{"formula": "Nb2S2SeTe", "sg": "Pm", "xc": "rVV10", "formation energy per atom [eV per atom]": -0.87}
{"formula": "wurtzite cadmium selenide", "xc": "DFT (PBEsol)", "volume [Å3/atom]": 28.1, "lab value": "volume = 28.05 Å³/atom (diffraction)"}